DFT results

Ga2Al5As5Sb2 (R3m) was studied in GGA-PBEsol, where its mean atomic volume equals 24 A^3/atom.
Within HSE, HfGe2 (Cmcm) (-2% uniaxial strain along [001]) is found to have a mean atomic volume of 18 A^3/atom. Experiment gives unstrained HfGe2 (Cmcm) a volume of 18.03 Å³/atom (diffraction).